Task: estimate the LDA result for a (001) slab of rock-salt lithium chloride (10.2 Å thick).
Answer: electron affinity χ 1.61 eV

Q: What does PBE give for a freestanding sheet of Bi2Sb2TeSe5?
A: The electron affinity χ is 4.98 eV.

Q: What does HSE06@PBE give for the (10-10) surface of MgS in P63mc (6.9 Å film)?
A: The electron affinity χ is 2.72 eV.

Task: estimate the r2SCAN result for the (10-10) surface of wurtzite GaSb in P63mc (15.2 Å film).
Answer: electron affinity χ 3.99 eV
When GaSb (F-43m) is measured, the electron affinity is 4.06 eV (approximate value).

Task: estimate the revPBE+D3(BJ) result for a freestanding sheet of ordered GaTe0.5Se0.5 in R3m, #160 (layer count 2) (remark: doubtful).
Answer: electron affinity χ 3.72 eV

Q: What does HSE06@PBE give for a film, in (110) orientation, of LiZnP (lithium zinc phosphide) (film thickness ~8 Å)?
A: The electron affinity χ is 2.51 eV.

Task: estimate the PBE result for a (11-20) slab of InGa2PSb2 in P3m1, #156 (6.5 Å thick).
Answer: electron affinity χ 4.46 eV

Task: estimate the PBE result for a (010) slab of GeSi2 in Imma, #74 (11.7 Å layer with hydrogen surface passivation).
Answer: electron affinity χ 3.52 eV

Q: What does r2SCAN+D3(BJ) give for the (010) surface of MgCdZnO3 in Cm (8.3 Å film)?
A: The electron affinity χ is 4.08 eV.

Q: What does r2SCAN give for a (110) slab of ordered Hf0.5Zr0.5O2 in I41/a, #88 (3.5 Å thick)?
A: The electron affinity χ is 2.08 eV.

Q: What does HSE06+D4 give for a (010) slab of Cd2SiO4 (cadmium orthosilicate) in Pbam, #55 (14.6 Å thick)?
A: The electron affinity χ is 4.07 eV.

Task: estimate the r2SCAN+D3(BJ) result for a freestanding sheet of WMoS2Se2 in Cm, #8 (layer count 3) (remark: doubtful).
Answer: electron affinity χ 3.67 eV

Q: What does PBE give for the (100) surface of orthorhombic ZnGeN2 in Pna21 (11.0 Å film)?
A: The electron affinity χ is 4.46 eV.

Q: What does PBE give for the (010) surface of Si2N2O in Cmc21 (5.5 Å film)?
A: The electron affinity χ is 3.73 eV.

Q: What does PBEsol give for a (11-20) slab of ordered Ga0.5Al0.5P in R3m, #160 (9.6 Å thick)?
A: The electron affinity χ is 4.64 eV.

Q: What does optB88-vdW give for a (101) slab of Bi2O2Se (bismuth oxyselenide) in I4/mmm, #139 (7.4 Å thick)?
A: The electron affinity χ is 3.13 eV.

Task: estimate the PBE result for a (001) slab of monoclinic silver(I) carbonate (5.0 Å thick).
Answer: electron affinity χ 4.31 eV

Task: estimate the HSE06@PBE result for a (100) slab of AlTaO4 (aluminium tantalate) in C2/m, #12 (5.8 Å thick).
Answer: electron affinity χ 2.59 eV

Task: estimate the r2SCAN+D4 result for a freestanding sheet of As2Se3 (arsenic selenide) in C2/m, #12 (number of layers: 1).
Answer: electron affinity χ 4.33 eV

Task: estimate the HSEsol result for a (010) slab of Sc2GeHfO7 in Cm, #8 (4.4 Å thick).
Answer: electron affinity χ 1.92 eV

Q: What does PBEsol+D3(BJ) give for a freestanding sheet of Sn2GeSe6 in C2/m, #12 (number of layers: 1)?
A: The electron affinity χ is 5.50 eV.

Q: What does HSE06 give for the (11-20) surface of CdHgSe2 in P3m1 (4.4 Å film)?
A: The electron affinity χ is 3.74 eV.

Task: estimate the HSE06@PBE result for a freestanding sheet of WSTe in P-3m1, #164 (layer count 3) (remark: doubtful).
Answer: electron affinity χ 4.42 eV

Q: What does LDA give for a (100) slab of o-hafnia in Pca21, #29 (10.4 Å thick)?
A: The electron affinity χ is 3.29 eV.
When HfO2 (phase not stated) is measured, the electron affinity is 2.5 eV.

Q: What does PBE give for the (10-10) surface of Ga3ScAl2N6 in P31m (14.6 Å film)?
A: The electron affinity χ is 3.70 eV.

Q: What does PBE give for a (100) slab of MgZn4SeTe4 in Imm2, #44 (6.5 Å thick)?
A: The electron affinity χ is 3.86 eV.

Task: estimate the HSE06@PBE result for a (100) slab of perovskite magnesium metagermanate (7.7 Å thick).
Answer: electron affinity χ 4.19 eV

Q: What does r2SCAN+rVV10 give for a freestanding sheet of 2H-molybdenum ditelluride (layer count 3)?
A: The electron affinity χ is 3.97 eV.
In the lab, MoTe2 (P63/mmc) shows an electron affinity of 4.14 eV (film, 5.6 nm, UPS valence edge combined with the Tauc gap).

Task: estimate the PBE result for a (100) slab of Rb2S3 (rubidium trisulfide) in Cmc21, #36 (3.8 Å thick).
Answer: electron affinity χ 2.92 eV

Task: estimate the PBE result for the (11-20) surface of In2PAs in P3m1 (6.4 Å film).
Answer: electron affinity χ 4.16 eV

Q: What does PBEsol give for the (100) surface of ScInO3 in C2/m (11.5 Å film)?
A: The electron affinity χ is 4.36 eV.

Task: estimate the r2SCAN result for a (0001) slab of corundum (aluminum oxide) (6.5 Å thick).
Answer: electron affinity χ 1.50 eV
When Al2O3 (phase not stated) is measured, the electron affinity is 1.35 eV.